Formula; Symmetry; Case; Method; Remark; Result; experiment
InGaBAs3; P3m1; -; PET-OMAD-S (machine-learned potential); -; formation energy 0.08 eV per atom; -
Sc2InN3; Immm; uniaxially strained by -3% along [010]; LAK; doubtful: it includes the strain energy of another functional's geometry; energy relative to the unstrained cell 12.23 meV/atom; -
Ga3Al2N5; R3m; -; r2SCAN+D4; -; mean electron effective mass 0.24 electron masses; -
In7Sb; P-6m2; -; PET-MAD-S 1.6 (machine-learned potential); -; formation energy 0.04 eV per atom; -
PbAs2O6; P-31m; P = 5 GPa; HSE06; -; calculated band gap 3.67 eV; -
Cu3Au-type Pt3Zn; -; -; LDA; -; density of states within about 0.2 eV of the Fermi level 0.862 states/eV per atom; -
AgTe; F-43m; -; LDA; -; volume 28.9 Å³ per atom; AgTe (Pnma): volume 25.74 Å³/atom (diffraction)
Sc2YAlO6; R3; -; PBEsol; doubtful; hole mass (harmonic mean over directions) 1.870 m_e; -
rock-salt RbF; -; under biaxial strain of -3% in the (110) plane; RPBE+D3; doubtful; hole mass (harmonic mean over directions) 3.323 m_e; -
ZrTiO4; Pmn21; +4.5% shear strain between [100] and [010]; PBEsol; -; mean electron effective mass 0.93 electron masses; -
ZrSi3C2Ge2; P3m1; -; r2SCAN+rVV10; -; density of states within about 0.2 eV of the Fermi level 0.251 states/eV per atom; -
LiGaSSe; I212121; -; PBE; -; lowest optical phonon at the zone centre (negative if imaginary) 86.17 cm⁻¹; -
Si2GeSn; P3m1; -1.2% biaxial strain in the (10-10) plane; PET-MAD-S 1.6 (machine-learned potential); -; "energy relative to the unstrained cell 2.846 meV/atom; mean in-plane stress, positive in tension -1.650 GPa"; -
zinc-blende SiGe; F-43m; -; HSE06@PBE; -; calculated smallest direct gap 2.509 eV; -
Si3Ge3N8; R3; -; PBE; doubtful: it includes the strain energy of another functional's geometry; formation energy -0.45 eV per atom; -
Zr3Ge3N8; Imm2; -; HSE06@PBE; -; calculated band gap 1.73 eV; -
ScBa2TaO6; Amm2; -; TPSS; -; calculated band gap 1.29 eV; ScBa2TaO6 (Fm-3m): band gap 4.66 eV (powder, diffuse reflectance)
SnPb3; Fm-3m; -; PET-OMat-S (machine-learned potential); without LO-TO splitting; highest zone-center phonon frequency 60 cm⁻¹; -
Bi2RuAlO6; I4/m; -; LAK; -; net magnetic moment 0.10 μB per atom; -
SmY; P63/mmc; -; PBEsol; not the ground state; volume 32.2 Å³ per atom; -
WAg; Cmme; -; EAM (force field); -; volume 17.0 Å³ per atom; -
HfZn3; I4/mmm; -; MACE-MPA-0 (machine-learned potential); -; bulk modulus 103 GPa; -
LiFe2ZnAs2; Pmma; +2% biaxial strain in the (001) plane, other dimensions held; PBEsol; -; "density of states within about 0.4 eV of the Fermi level 0.574 states/eV per atom; mean in-plane stress, positive in tension 4.445 GPa"; -
half-Heusler TiCoSb; F-43m; at 6 GPa; r2SCAN+rVV10; -; mean electron effective mass 1.92 electron masses; -
PbSiGe2; P3m1; -; PBEsol; -; density of states within about 0.2 eV of the Fermi level 0.195 states/eV per atom; -
Ta2WSi6; C222; -; PET-OMat-S (machine-learned potential); -; formation energy -0.40 eV per atom; -
Zn2SnGeO6; R3; -; GW (G0W0@PBE); -; calculated smallest direct gap 2.612 eV; -
LaSiGeTaO8; I-4m2; -; PBEsol; -; calculated smallest direct gap 3.193 eV; -
Y2PtSnO6; R-3; -; PBEsol; -; formation energy -2.14 eV per atom; -
CdZnSi2O6; R3; uniaxially strained by +3% along [1-100]; PBE0; -; calculated smallest direct gap 5.627 eV; -
BiSbTe3; -; sheet, +1.6% biaxial strain in its plane; PBEsol+D3(BJ); -; calculated smallest direct gap 1.012 eV; -
Mn3Fe3Ga2; C2/m; under biaxial strain of +0.8% in the (010) plane; optB86b-vdW; -; calculated band gap 0.00 eV; -